First-principles data

Crystal & Space group & Case & Method & Calculated band gap [eV] & experiment \\
\hline
cubic InSn & #221 & - & PBE & 0.00 & InSn (phase not stated): band gap = 0 eV (a metal, no gap) \\
cubic SrF2 & Fm-3m & (111) surface, 6.8 Å film & rSCAN & 7.03 & - \\
α-CaGe$_2$ & - & - & PBE & 0.00 & - \\
In$_4$AlGa$_3$Se$_4$Te$_4$ & - & isolated sheet & PBE0@PBE & 1.80 & - \\
tetragonal Ag$_2$HgSiTe$_4$ & #121 & (100) facet, thickness t = 9.4 Å & rev-vdW-DF2 & 0.40 & - \\
orthorhombic tridymite (SiO$_2$) & #20 & (110) facet, thickness t = 13.2 Å & HSE06@PBE & 3.51 & bulk SiO2 (phase not stated): band gap = 9.0 eV (300 K) \\
trigonal MgZnSe$_2$ & #156 & (11$\bar{2}$0) facet, thickness t = 8.3 Å & PBE+D3 & 2.36 & - \\
Ge3SSeTe & Cm & (010) surface, 4.0 Å film & PBE & 1.08 & - \\
tetragonal MgO & #123 & - & HSE06@PBE & 3.35 & MgO (Fm-3m): band gap = 7.83 eV \\
Sb2Te3 & Pnma & - & PBEsol+D3(BJ) & 0.30 & Sb2Te3 (R-3m): band gap = 0.28 eV \\
cubic Ca$_6$Ge$_2$SO & #225 & - & r²SCAN & 0.37 & - \\
trigonal Ge$_5$Si$_2$C & #156 & (11$\bar{2}$0) facet, thickness t = 9.4 Å & PBEsol & 0.32 & - \\
rhombohedral SnGeSSe & #160 & - & PBE & 0.36 & - \\
Nb$_2$CSb MAX phase & - & - & r²SCAN & 0.00 & - \\
monoclinic Sn$_8$SSe$_5$Te$_2$ & #6 & - & LDA & 0.50 & - \\
ScSbSe2Te & - & sheet & HSE06 & 1.06 & - \\
HfTiO4 & P21/m & - & HSEsol & 4.81 & HfTiO4 (orthorhombic, Pbcn): optical gap = 3.42 eV (film, annealed, indirect allowed transition, XPS Hf:Ti 0.38:0.62, optical absorption) \\
monoclinic RbH$_2$PO$_4$ & #11 & - & PBEsol & 4.92 & - \\
zinc-blende AlP & #216 & (110) facet, thickness t = 7.7 Å & HSE06 & 2.11 & bulk AlP (F-43m): band gap = 2.45 eV (300 K, indirect absorption edge) \\
corundum-type In2O3 & R-3c & (0001) surface, 9.7 Å film & HSE06@PBE & 2.86 & bulk In2O3 (corundum (α), R-3c): optical gap = 3.7 eV \\
monoclinic Sb$_2$OTe$_2$ & #12 & isolated sheet, number of layers: 1 & HSEsol & 1.39 & - \\
monoclinic Cs$_6$KRbBr$_4$I$_4$ & #12 & - & r2SCAN+D3(BJ)-ATM & 4.48 & - \\
hexagonal ScSn$_3$ & #194 & - & LDA & 0.00 & - \\
orthorhombic Ga$_3$AsP$_2$ & #36 & (100) facet, thickness t = 11.6 Å & PBEsol & 1.31 & - \\